DFT-r2SCAN predicts that the (211) surface of AuCu3-type YbIn3 has a γ_surf of 0.85 J/m2.
DFT-r2SCAN predicts that cubic silicon diphosphide has a total magnetic moment per atom of 0.00 Bohr magnetons per atom.
DFT-r2SCAN predicts that Ce2PtGa (space group Amm2, #38) has a maximum local magnetic moment of 0.97 μ_B, a spontaneous magnetization of 0.00 T, an abs(P(EF)) of 0.00 % and an energy gain of the FM state over the most stable alternative spin configuration of -5 meV per magnetic atom.
Boltzmann equation in r2SCAN gives Y2MnFeO6 (space group P21/c) (temperature: 300) (remark: without scattering by spins) a direction-averaged lattice contribution to the thermal conductivity at 300 K from Boltzmann transport theory at the r2SCAN level of 5.38 W/(m K), a lattice thermal conductivity along the least conductive direction at 300 K (BTE, r2SCAN) of 4.91 W/(m K) and an anisotropy factor κ_lat(max)/κ_lat(min) at T = 300 K from the BTE with the r2SCAN meta-GGA of 1.15.
HSE06+D3 predicts that Na2PdSe2 (space group Cmc2_1, #36) has a calculated band gap of 1.58 eV.
Boltzmann equation in the hybrid HSE06 gives SrMgFe(PO4)2 (space group P-1, #2) (temperature: 300) an average fractional linewidth Γ/ω at T = 300 K from the HSE06 phonon BTE of 7.61 % and a relative weight of the Wigner coherence term in κ_lat at 300 K (BTE with the HSE06 hybrid functional) of 49.95 %.
Meep, on r2SCAN+U gives MgMo2O4 (space group Fd-3m, #227) (gap: own, wavelength: 193, period: 100, width: 30, height: 150) a wire-grid polarizer extinction ratio at 193 nm of 16.2 dB and a wire grid polarizer transmission (193 nm) of 28 %.
DFT-HSE06 predicts that BaSb2B2O7 (space group R32, #155) has a calculated band gap of 3.59 eV.
r2SCAN, from the optical spectrum gives Pt2MnSi (space group Pmmm, #47) an intraband plasma frequency of 4.04 eV.
G0W0 with spin-orbit coupling gives ordered CdTe0.8Se0.2 (space group P3m1, #156) a calculated band gap of 1.10 eV. Measurements on CdTe0.8Se0.2 (alloy, F-43m) find a band gap of 1.43 eV (photoluminescence).
DFT-HSE06 predicts that BiO(PO4) (space group P2_12_12_1, #19) (temperature: 300) has a largest principal value of the lattice thermal conductivity tensor at 300 K (HSE06, phonon BTE) of 5.04 W/(m K), an average isotopically pure lattice thermal conductivity at 300 K (BTE, HSE06) of 3.67 W/(m K), a four-phonon scattering rate normalized to the total rate for heat-carrying phonons at 300 K (BTE at the HSE06 level) of 12.7 %, a Λ at κ_cum/κL = 0.5 (HSE06 phonon BTE, 300 K) of 35.7 nm, a κL along a at 300 K (HSE06, BTE) of 5.04 W/(m K) and a κ_lat along the b axis at 300 K from the phonon Boltzmann equation in HSE06 of 2.54 W/(m K).
DFT-r2SCAN predicts that ilmenite-type magnesium metagermanate has a lattice contribution to the thermal conductivity at 300 K, maximized over direction (Boltzmann equation, r2SCAN functional) of 18.22 W/(m K) and a κL(isotopically pure)/κL(natural) − 1 (r2SCAN, 300 K) of 2.71 %.